Computed values

| Compound | Symmetry | expt. | Method | Remark | Result |
|---|---|---|---|---|---|
| InGaAsP | R3m, no. 160 | - | HSE06 | - | calculated E$_{g}$ (direct) 1.19 eV |
| VS$_{2}$Br$_{2}$ | P$\bar{1}$, no. 2 | - | HSE06 | - | calculated E$_{g}$ (direct) 2.58 eV |
| orthorhombic indium vanadate | - | InVO4 (phase not stated): density = 4.61 g/cm³ (crystalline phase) | HSE06+D3 | - | calculated E$_{g}$ (direct) 4.85 eV; crystal density 4.81 g/cm3; energy above the convex hull of competing phases -50 meV per atom |
| Hg$_{4}$ZnTe$_{5}$ | R3m, no. 160 | - | HSE06 | - | calculated E$_{g}$ (direct) 0.22 eV |
| bismuth sulfate | C2/c, no. 15 | - | HSE06 | - | calculated E$_{g}$ (direct) 6.05 eV |
| Li$_{2}$SnSe$_{3}$ | Cc, no. 9 | Li2SnSe3 (monoclinic): density = 4.078 g/cm³ (single crystal, calculated from X-ray cell) | HSE06 | - | calculated E$_{g}$ (direct) 2.20 eV; crystal density 3.97 g/cm3; energy above the convex hull of competing phases -22 meV per atom |
| AgScSe2 | P3m1 | AgScSe2 (orthorhombic, AgErSe2 type, P212121): density = 5.33 g/cm³ (X-ray density) | r2SCANh | - | calculated E$_{g}$ (direct) 2.43 eV; crystal density 5.41 g/cm3; energy above the convex hull of competing phases 17 meV per atom |
| LiSb$_{3}$O$_{8}$ | P2$_{1}$/c, no. 14 | - | HSE06 | - | calculated E$_{g}$ (direct) 3.18 eV; calculated fundamental gap including spin–orbit effects 3.19 eV |
| LiCu$_{2}$PS$_{4}$ | I$\bar{4}$2m, no. 121 | - | HSE06 | - | calculated E$_{g}$ (direct) 2.97 eV; crystal density 3.35 g/cm3; energy above the convex hull of competing phases -4 meV per atom |
| defect chalcopyrite HgGa2Se4 | I-4 | smallest direct gap = 1.95 eV (thiogallate, 300 K, optical), density = 6.18 g/cm³ (defect chalcopyrite) | r2SCANh | - | calculated E$_{g}$ (direct) 1.94 eV; crystal density 5.98 g/cm3; energy above the convex hull of competing phases -32 meV per atom |
| thortveitite-type indium disilicate | - | - | HSE06 | - | calculated E$_{g}$ (direct) 4.79 eV |
| palladium sulfate | C2/c, no. 15 | - | HSE06 | - | calculated E$_{g}$ (direct) 3.19 eV |
| Ga$_{2}$Se$_{5}$ | C2/m, no. 12 | - | HSE06 | - | calculated E$_{g}$ (direct) 2.30 eV |
| Sr2EuSbO6 | P21/c | - | HSE06 | - | calculated E$_{g}$ (direct) 3.68 eV; calculated fundamental gap including spin–orbit effects 3.62 eV |
| CuPS | Pnma, no. 62 | - | HSE06 | - | calculated E$_{g}$ (direct) 0.73 eV; crystal density 3.98 g/cm3; energy above the convex hull of competing phases 20 meV per atom |
| thulium(III) telluride | Fddd, no. 70 | - | HSE06 | 4f levels left out | calculated E$_{g}$ (direct) 1.22 eV; calculated fundamental gap including spin–orbit effects 0.89 eV |
| Ag$_{2}$HgSiSe$_{4}$ | I$\bar{4}$2m, no. 121 | - | HSE06 | - | calculated E$_{g}$ (direct) 0.99 eV |
| ferroelectric LiNbO3 | R3c | smallest direct gap = 3.8 eV (single crystal, optical absorption), band gap = 3.9 eV, density = 4.64 g/cm³ (trigonal, X-ray density) | HSE06 | - | calculated E$_{g}$ (direct) 5.18 eV; calculated fundamental gap including spin–orbit effects 5.09 eV; crystal density 4.66 g/cm3; energy above the convex hull of competing phases -27 meV per atom |
| sillimanite (Al$_{2}$SiO$_{5}$) | Pnma, no. 62 | band gap = 9.1 eV (single crystal, XPS valence edge plus core-level electron energy loss onset) | HSE06 | - | calculated E$_{g}$ (direct) 7.28 eV |
| Mg2CdTeSe2 | Cmc21 | - | HSE06 | - | calculated E$_{g}$ (direct) 2.77 eV |
| HgZn$_{3}$Te$_{4}$ | Pmn2$_{1}$, no. 31 | - | HSE06 | - | calculated E$_{g}$ (direct) 1.57 eV; calculated fundamental gap including spin–orbit effects 1.28 eV |
| AlI$_{2}$Cl$_{5}$ | Pmn2$_{1}$, no. 31 | - | HSE06 | - | calculated E$_{g}$ (direct) 2.64 eV; calculated fundamental gap including spin–orbit effects 2.42 eV |
| Be$_{2}$SnGeP$_{4}$ | I$\bar{4}$, no. 82 | - | HSE06 | - | calculated E$_{g}$ (direct) 1.85 eV |
| CaMoN2 | P63/mmc | - | r2SCAN | - | calculated E$_{g}$ (direct) 1.16 eV |
| ZnGa$_{2}$GeN$_{4}$ | Pmn2$_{1}$, no. 31 | ZnGa2GeN4 (alloy, P63mc): band gap = 3.02 eV | HSE06 | - | calculated E$_{g}$ (direct) 3.23 eV; calculated fundamental gap including spin–orbit effects 3.22 eV |
| Ag$_{2}$BeSnSe$_{4}$ | I$\bar{4}$2m, no. 121 | - | HSE06 | - | calculated E$_{g}$ (direct) 0.77 eV; crystal density 5.58 g/cm3; energy above the convex hull of competing phases 39 meV per atom |
| AlSiO$_{3}$ | P$\bar{3}$1m, no. 162 | - | HSE06 | - | calculated E$_{g}$ (direct) 5.49 eV |
| Ba$_{3}$TeO$_{4}$Br$_{2}$ | Amm2, no. 38 | - | HSE06 | - | calculated E$_{g}$ (direct) 4.79 eV |
| Cs2SnGe3O9 | P63/m | - | HSE06 | - | calculated E$_{g}$ (direct) 4.88 eV; calculated fundamental gap including spin–orbit effects 4.70 eV |
| α-silicon nitride | - | optical gap = 5.6 eV (powder, diffuse reflectance edge) | HSE06 | - | calculated E$_{g}$ (direct) 6.20 eV |
| GaNbI$_{8}$ | C2/m, no. 12 | - | r2SCAN+U | - | calculated E$_{g}$ (direct) 1.21 eV |
| HgCd3Se4 | P-43m | - | HSE06 | - | calculated E$_{g}$ (direct) 1.06 eV |